Computed values

Calculations on KLaSn₂O₆ [Amm2] (at 4 GPa) with SevenNet-0+D3(BJ) (machine-learned potential) yield a volume per atom of 13.2 Å^3/atom.
With SevenNet-0 (machine-learned potential), we obtain for MnFePtNi₉ [Amm2] ((001) biaxial strain, ε = -1.2%) a volume per atom of 11.3 Å^3/atom.
With PET-MAD-S 1.6 (machine-learned potential), we obtain for MgBeZn₂S₄ [R3m] (ε_[1-100] = +1.2%, uniaxial) a volume per atom of 19.1 Å^3/atom.
Calculations on hexagonal cesium magnesium chloride [P6₃/mmc] with r2SCAN+rVV10 yield a volume per atom of 27.3 Å^3/atom.
With MACE-MPA-0 (machine-learned potential), we obtain for Zn₃P₂O₈ [C2/c] (ε_[001] = -1.2%, uniaxial) a volume per atom of 13.7 Å^3/atom. In experiments on unstrained Zn3P2O8 (C2/c), the volume is 12.80 Å³/atom (diffraction).
With PBE, we obtain for cubic Na3SbSe4 [I-43m] (-1.2% biaxial strain in the (001) plane) a volume per atom of 26.6 Å^3/atom. Experiment gives unstrained Na3SbSe4 (I-43m) a volume of 26.38 Å³/atom (diffraction).
With r2SCAN+rVV10, we obtain for ordered Ga₀.₅Al₀.₅Sb [P-4m2] a volume per atom of 29.0 Å^3/atom.
Calculations on TaW₃Mo₂ [Cm] with LDA yield a volume per atom of 15.6 Å^3/atom.